| compound | space group | case | functional | remark | result | measured |
|---|---|---|---|---|---|---|
| geikielite (magnesium titanate) | - | - | rigid-ion Morse (force field) | - | elastic constant C44 56.78 GPa; Poisson's ratio (Voigt–Reuss–Hill average) 0.293; polycrystalline longitudinal sound velocity 8.458 km/s; transverse sound velocity vt of the polycrystalline aggregate 4.574 km/s; Debye temperature from elastic constants 692.5 K | longitudinal speed of sound = 8.38 km/s (ilmenite structure, polycrystal), transverse speed of sound = 4.49 km/s (ilmenite structure, polycrystal), Debye temperature = 687 K (from elastic constants, from the density and sound velocities measured by Liebermann) |
| tetragonal BrCl2CsPb | P4/mmm | - | PET-OMAD-S+D3(BJ) (machine-learned potential) | - | elastic constant C44 2.43 GPa; Poisson's ratio (Voigt–Reuss–Hill average) 0.346; polycrystalline longitudinal sound velocity 2.853 km/s; transverse sound velocity vt of the polycrystalline aggregate 1.385 km/s; Debye temperature from elastic constants 140.7 K | - |
| rhombohedral BNbSi2 | R3m | - | PET-OMat-S (machine-learned potential) | doubtful: it relaxed to a cell whose proportions differ from the given one's by over 8% | elastic constant C44 57.84 GPa; Poisson's ratio (Voigt–Reuss–Hill average) 0.337; polycrystalline longitudinal sound velocity 6.585 km/s; transverse sound velocity vt of the polycrystalline aggregate 3.264 km/s; Debye temperature from elastic constants 454.4 K | - |
| tetragonal AgAlCo | I4mm | - | MACE-MPA-0 (machine-learned potential) | - | elastic constant C44 67.45 GPa; Poisson's ratio (Voigt–Reuss–Hill average) 0.312; polycrystalline longitudinal sound velocity 4.949 km/s; transverse sound velocity vt of the polycrystalline aggregate 2.588 km/s; Debye temperature from elastic constants 357.2 K | - |
| rhombohedral CuFeO6Zr2 | R3 | - | MACE-MPA-0 (machine-learned potential) | - | elastic constant C44 41.65 GPa; Poisson's ratio (Voigt–Reuss–Hill average) 0.353; polycrystalline longitudinal sound velocity 6.337 km/s; transverse sound velocity vt of the polycrystalline aggregate 3.018 km/s; Debye temperature from elastic constants 439.2 K | - |
| tetragonal ordered SnTe0.5Se0.5 | P4/mmm | using the Pb2TeSe cell parameters | rev-vdW-DF2 | - | elastic constant C44 15.69 GPa; Poisson's ratio (Voigt–Reuss–Hill average) 0.207 | - |
| ZrNiGe | F-43m | on the lattice of TiNiGe | GGA-PBE | - | elastic constant C44 100.5 GPa | - |
| tetragonal O12ReW3 | P4/mmm | - | SevenNet-l3i5 (machine-learned potential) | - | elastic constant C44 57.21 GPa; Poisson's ratio (Voigt–Reuss–Hill average) 0.283; polycrystalline longitudinal sound velocity 7.457 km/s; transverse sound velocity vt of the polycrystalline aggregate 4.104 km/s; Debye temperature from elastic constants 562.1 K | - |
| trigonal O9Pb2SnTi3 | P-3m1 | - | SevenNet-0 (machine-learned potential) | - | elastic constant C44 81.43 GPa; Poisson's ratio (Voigt–Reuss–Hill average) 0.292; polycrystalline longitudinal sound velocity 6.210 km/s; transverse sound velocity vt of the polycrystalline aggregate 3.364 km/s; Debye temperature from elastic constants 481.9 K | - |
| rhombohedral HfO6SiZn2 | R3 | - | SevenNet-l3i5 (machine-learned potential) | - | elastic constant C44 13.69 GPa; Poisson's ratio (Voigt–Reuss–Hill average) 0.391; polycrystalline longitudinal sound velocity 5.081 km/s; transverse sound velocity vt of the polycrystalline aggregate 2.151 km/s; Debye temperature from elastic constants 330.3 K | - |
| tetragonal CrF6Li2 | P42/mnm | - | MACE-MPA-0 (machine-learned potential) | - | elastic constant C44 28.06 GPa; Poisson's ratio (Voigt–Reuss–Hill average) 0.248; polycrystalline longitudinal sound velocity 5.441 km/s; transverse sound velocity vt of the polycrystalline aggregate 3.148 km/s; Debye temperature from elastic constants 465.6 K | - |
| rhombohedral ordered Mg0.5Zn0.5SiO3 | R3 | - | SevenNet-l3i5 (machine-learned potential) | - | elastic constant C44 58.39 GPa; Poisson's ratio (Voigt–Reuss–Hill average) 0.288; polycrystalline longitudinal sound velocity 8.390 km/s; transverse sound velocity vt of the polycrystalline aggregate 4.576 km/s; Debye temperature from elastic constants 725.5 K | - |
| IrPtCoAl3 | P4mm | - | MACE-MPA-0 (machine-learned potential) | doubtful: it relaxed to a cell whose proportions differ from the given one's by over 8% | elastic constant C44 102.8 GPa | - |
| trigonal AlGa2In3P6 | P3m1 | - | PET-MAD-S 1.6 (machine-learned potential) | - | elastic constant C44 31.75 GPa | - |
| hexagonal C3Ga5N | P63mc | - | PET-OMat-S (machine-learned potential) | - | elastic constant C44 81.02 GPa | - |
| cubic tantalum carbide | - | - | GGA-PBEsol | - | elastic constant C44 179.7 GPa; Poisson's ratio (Voigt–Reuss–Hill average) 0.233; polycrystalline longitudinal sound velocity 6.658 km/s; transverse sound velocity vt of the polycrystalline aggregate 3.930 km/s; Debye temperature from elastic constants 583.5 K | C44 = 153 GPa (B1, single crystal, ultrasonics), Poisson's ratio = 0.24 (298 K), Debye temperature = 572 K (NaCl type, from elastic constants) |